First-principles data

ScLuAl₂O₆ (Pmma), at 6 GPa by DFT (PBE) → V/N 9.6 Å^3/atom
Mn₆Pt₅Cu (Pmmm), -0.8% biaxial strain in the (010) plane by MACE-MPA-0 (machine-learned potential) → V/N 14.7 Å^3/atom
LiFeS2 (P-3m1) by DFT (PBE) → V/N 14.3 Å^3/atom
D022 VNi3 (I4/mmm), -0.5% uniaxial strain along [001] by MEAM (force field) → V/N 12.0 Å^3/atom [measured: unstrained VNi3 (I4/mmm): volume = 11.31 Å³/atom (diffraction)]
L12 Fe₃Ni, -0.5% uniaxial strain along [001] by DFT (PBEsol) → V/N 10.5 Å^3/atom
Pt₇PdGeSi₇ (Pm), -0.75% uniaxial strain along [001] by DFT (r2SCAN) → V/N 15.2 Å^3/atom
CoNiSi₄ (R-3m), +1% biaxial strain in the (0001) plane by DFT (LDA) → V/N 12.5 Å^3/atom
CdHgTe2 (R-3m) by DFT (PBEsol) → V/N 27.2 Å^3/atom
Pb2ZrTiO6 (Amm2) by MACE-MPA-0 (machine-learned potential) (remark: doubtful: it relaxed to a cell whose proportions differ from the given one's by over 8%) → V/N 14.9 Å^3/atom
Hf2TiGeO8 (P2) by DFT (PBEsol) → V/N 12.5 Å^3/atom
Nb₄Te₃ (R-3m) by rVV10 → V/N 22.3 Å^3/atom
cubic AlN (F-43m), -0.8% biaxial strain in the (110) plane by MEAM (force field) → V/N 10.3 Å^3/atom [measured: unstrained AlN (P63mc): volume = 10.43 Å³/atom (diffraction)]
Hf₃ZrO₈ (P-4m2), -1% biaxial strain in the (100) plane by DFT (PBE) → V/N 11.2 Å^3/atom
Sr₂SbNbO₆ (Pmm2) by DFT (PBEsol) → V/N 15.9 Å^3/atom
Zr₃TiO₈ (P4/mmm) by DFT (r2SCAN) → V/N 10.6 Å^3/atom
GeSiS2Se2 (P1), P1 order with 58% unlike pairs by DFT (LDA) → V/N 23.1 Å^3/atom